DFT results

crystal; space group; system; measured; functional; result
TiRuPtSi2; I-4m2, no. 119; -; -; GGA-PBE; electronic density of states near the Fermi level (within about 0.2 eV) 0.538 states/eV per atom
rutile-type iridium oxide; -; (001)-plane biaxial strain: +2.4%; -; PW91; electronic density of states near the Fermi level (within about 0.2 eV) 0.511 states/eV per atom
PtRu2; P-3m1, no. 164; -; -; LDA; "electronic density of states near the Fermi level (within about 0.2 eV) 1.024 states/eV per atom; average band velocity magnitude at EF 5.242 10⁵ m/s"
B2 ZrRu; -; under an applied pressure of 2 GPa; -; r²SCAN; "electronic density of states near the Fermi level (within about 0.2 eV) 0.257 states/eV per atom; average band velocity magnitude at EF 7.554 10⁵ m/s"
calcium disilicide; I4/mmm, no. 139; -; -; PBE+D3(BJ); "electronic density of states near the Fermi level (within about 0.2 eV) 0.401 states/eV per atom; average band velocity magnitude at EF 6.795 10⁵ m/s"
TaMo2CN2; P-6m2, no. 187; -; -; rVV10; electronic density of states near the Fermi level (within about 0.2 eV) 0.334 states/eV per atom
ZnCNi3; Pm-3m; -; -; LDA; electronic density of states near the Fermi level (within about 0.2 eV) 0.811 states/eV per atom
PdCuSn2; P-3m1; -; -; GGA-PBEsol; "electronic density of states near the Fermi level (within about 0.2 eV) 0.326 states/eV per atom; average band velocity magnitude at EF 10.25 10⁵ m/s; Voigt–Reuss–Hill shear modulus 35.07 GPa; Hill Young's modulus EH 94.81 GPa; elastic stiffness constant C11 134.1 GPa; elastic stiffness constant C12 98.73 GPa"
Hf2NbCN2; P-3m1; -; -; PW91; electronic density of states near the Fermi level (within about 0.2 eV) 0.313 states/eV per atom
copper; -; under an applied pressure of 16 GPa; Cu (Fm-3m) at ambient pressure: plasma energy 8.88 eV (Drude fit to measured dielectric function); GGA-PBE; "electronic density of states near the Fermi level (within about 0.2 eV) 0.287 states/eV per atom; average band velocity magnitude at EF 11.18 10⁵ m/s; orientationally averaged unscreened plasma frequency 9.305 eV; directionally averaged resistivity–mean free path product 6.379 10⁻¹⁶ Ω m²"
vacancy-ordered double perovskite cesium hexachlorotungstate(IV); Fm-3m, no. 225; -; -; r²SCAN; electronic density of states near the Fermi level (within about 0.2 eV) 1.477 states/eV per atom
hafnium diphosphide; P6/mmm, no. 191; -; -; r²SCAN; "electronic density of states near the Fermi level (within about 0.2 eV) 0.566 states/eV per atom; average band velocity magnitude at EF 7.941 10⁵ m/s"
molybdenum monoboride; P-6m2, no. 187; -; -; GGA-PBEsol; "electronic density of states near the Fermi level (within about 0.2 eV) 0.907 states/eV per atom; average band velocity magnitude at EF 4.249 10⁵ m/s"
body-centered cubic sodium; -; under an applied pressure of 2 GPa; Na (Im-3m) at ambient pressure: plasma energy 5.91 eV (from optical plasma edge, core polarisation neglected); r²SCAN; "electronic density of states near the Fermi level (within about 0.2 eV) 0.401 states/eV per atom; average band velocity magnitude at EF 11.59 10⁵ m/s; orientationally averaged unscreened plasma frequency 6.651 eV; directionally averaged resistivity–mean free path product 12.57 10⁻¹⁶ Ω m²"
δ-titanium hydride; -; under an applied pressure of 3 GPa; -; SCAN; "electronic density of states near the Fermi level (within about 0.2 eV) 0.532 states/eV per atom; average band velocity magnitude at EF 2.019 10⁵ m/s"
platinum; -; (001)-plane biaxial strain: -1.5%; unstrained Pt (Fm-3m): plasma energy 5.15 eV (Drude fit by eye to infrared optical constants), plasma energy 5.1 eV, plasma energy 6.6 eV (300 K, infrared Drude fit); GGA-PBE; "electronic density of states near the Fermi level (within about 0.2 eV) 1.849 states/eV per atom; average band velocity magnitude at EF 4.079 10⁵ m/s; orientationally averaged unscreened plasma frequency 8.639 eV; ωp (basal plane) 8.667 eV; ħω_p,c 8.582 eV; directionally averaged resistivity–mean free path product 3.576 10⁻¹⁶ Ω m²"